Benchmark for SrNi10P6 (Cmce)

Volume. In the lab it is 13.43 Å³/atom (diffraction). Calculations give 12.99 Å³/atom with r²SCAN.